Calculated properties

[DFT-LDA] Pt3Ni5 (P4/mmm, tetragonal): DOS near EF (about ±0.2 eV) = 1.727 states/eV per atom, spin polarization around the Fermi energy = -50.54 %, largest single-site spin moment (m_max) = 0.654 Bohr magnetons
[DFT (PBEsol)] Hf4InGe (Cmmm, orthorhombic): average volume per atom = 20 Å^3/atom
[MACE-MPA-0 (machine-learned potential)] BaSr3O3 (Imm2), -0.5% biaxial strain in the (001) plane: total energy per atom referenced to zero strain = 0.153 meV per atom, average in-plane stress (tensile positive) = -0.170 GPa
[SCAN] Hf3Pt2NiSi3 (Imm2, orthorhombic) (remark: doubtful: it includes the strain energy of another functional's geometry): enthalpy of formation = -1.1 eV/atom
[r2SCAN meta-GGA] Ag4Al3 (I4mm), +2.4% biaxial strain in the (001) plane: computed energy gap = 0.0 eV
[r2SCAN+SOC] VGe (P213, cubic): average volume per atom = 14 Å^3/atom
[MACE-MPA-0 (machine-learned potential)] ZrGeSiN4 (Imma, orthorhombic), biaxial ε∥ = +0.5%, (001) plane: total energy per atom referenced to zero strain = 0.516 meV per atom, average in-plane stress (tensile positive) = 1.519 GPa
[MS0] CoPt (P-3m1): DOS near EF (about ±0.2 eV) = 0.619 states/eV per atom, mean Fermi speed = 5.342 10⁵ m/s, spin polarization around the Fermi energy = -43.13 %, largest single-site spin moment (m_max) = 2.069 Bohr magnetons [experimental value: CoPt (P4/mmm): ordered moment = 1.7 μB (for Co, on a powder)]
[r2SCAN meta-GGA] MnRh2TeO8 (P2/m, monoclinic): total magnetic moment per atom = 0.3 μB/atom
[r2SCAN+D3(BJ)] ruthenium(VIII) oxide (RuO4) (C2/c, monoclinic), under uniaxial strain of +1.5% in the [100] direction: average volume per atom = 15 Å^3/atom
[DFT (PBEsol)] Mo4GaTe4Se4 (F-43m, cubic), biaxial ε∥ = +1.5%, (001) plane: DOS near EF (about ±0.4 eV) = 0.572 states/eV per atom, total energy per atom referenced to zero strain = 1.545 meV per atom, average in-plane stress (tensile positive) = 1.208 GPa
[r2SCAN+D3(BJ)] C4H6N2Te2Ge (Pmmn, orthorhombic): frequency of the lowest Γ-point optical mode (negative values denote imaginary frequencies) = 11.36 cm^-1
[PET-OMAD-S (machine-learned potential)] ordered AgAl0.5Ga0.5Se2 (I-4, tetragonal): frequency of the lowest Γ-point optical mode (negative values denote imaginary frequencies) = 20.92 cm^-1
[vdW-DF-cx] Co3Pd2 (P4/mmm, tetragonal), fixed Co3Ni2 cell: DOS near EF (about ±0.2 eV) = 0.985 states/eV per atom, spin polarization around the Fermi energy = -61.42 %, largest single-site spin moment (m_max) = 1.702 Bohr magnetons
[vdW-DF3-opt1] Zr2MoGe2 (P4/mbm, tetragonal), biaxial ε∥ = +1%, (100) plane (remark: doubtful: the k-mesh, or the interpolation on it, may be too coarse): DOS near EF (about ±0.2 eV) = 0.312 states/eV per atom
[HSE06 hybrid DFT] zinc(II) sulfide (ZnS) (P63mc, hexagonal), under uniaxial strain of +2.25% in the [1-100] direction: computed smallest direct gap = 3.309 eV [experimental value: unstrained ZnS (zincblende, F-43m): band gap = 3.66 eV (300 K, direct)]
[PET-MAD-S 1.6 (machine-learned potential)] HfZrAg (I4mm, tetragonal): compression modulus = 100 GPa
[HSE06@PBE] scheelite-type CaMoO4 (I41/a), +1% biaxial strain in the (001) plane: computed smallest direct gap = 5.222 eV [experimental value: unstrained CaMoO4 (tetragonal scheelite, I41/a): band gap = 4.5 eV (single crystal, optical absorption)]
[MACE-MPA-0 (machine-learned potential)] RuCo4Ag3 (Pmmm, orthorhombic): compression modulus = 136 GPa
[rev-vdW-DF2] TaNb5C3S6 (Cm): DOS near EF (about ±0.4 eV) = 0.291 states/eV per atom
[DFT (PBEsol)] diantimony pentoxide (Sb2O5) (Pbam, orthorhombic): computed energy gap = 0.0 eV [experimental value: Sb2O5 (phase not stated): band gap = 3.0 eV (anodic passive film on the metal)]
[MACE-MPA-0 (machine-learned potential)] palladium ditelluride (PdTe2) (P-3m1, trigonal): average volume per atom = 25 Å^3/atom [experimental value: volume = 23.90 Å³/atom (113 K, diffraction)]
[PBEsol+SOC] Sr2CoZnO2Se2 (P3m1): total magnetic moment per atom = 0.4 μB/atom
[SevenNet-l3i5 (machine-learned potential)] K2Sb2SSe3 (P1), at 8 GPa: average volume per atom = 24 Å^3/atom
[r2SCAN+D3(BJ)] 1T-TiTe2 (P-3m1), -1% uniaxial strain along [11-20]: computed energy gap = 0.0 eV [experimental value: unstrained TiTe2 (P-3m1): band gap = 0 eV (metallic, no gap)]
[r2SCAN meta-GGA] Ni2Cu4Al9 (P-3m1, trigonal), P = 15 GPa: average volume per atom = 13 Å^3/atom
[HSE03] Ga2Al3PAs4 (Imm2), on the lattice of In2Al3PAs4: computed energy gap = 1.5 eV
[HSE06 hybrid DFT] scheelite strontium tungsten oxide, under uniaxial strain of +1.5% in the [110] direction: computed smallest direct gap = 6.054 eV, total energy per atom referenced to zero strain = 0.870 meV per atom, uniaxial stress σ (positive in tension) = 1.339 GPa
[DFT (PBEsol)] NaAgF2 (Pmma): frequency of the lowest Γ-point optical mode (negative values denote imaginary frequencies) = 74.37 cm^-1
[DFT-LDA] neon (Ne) (Fm-3m, cubic): average volume per atom = 14 Å^3/atom
[r2SCAN meta-GGA] Cu2Co3PtAl2 (Pmmm, orthorhombic): average volume per atom = 12 Å^3/atom
[EV93] LiLuNiPb (F-43m): electron band mass = 0.61 m_0